Calculated properties

PBEsol predicts that hexagonal Fe3Sn (+0.5% [1-100] uniaxial strain) has a near-Fermi-level density of states (DOS, window half-width ≈ 0.2 eV) of 0.647 states/eV per atom, a spin polarisation of the electronic states near the Fermi level of -6.96 %, a highest spin moment of any atom of 2.247 μB, an energy relative to the unstrained structure of 0.169 meV/atom and a uniaxial tensile stress (negative in compression) of 0.734 GPa. In the lab, unstrained Fe3Sn (P63/mmc) shows an ordered moment of 2.2 μB (for Fe, saturation magnetisation).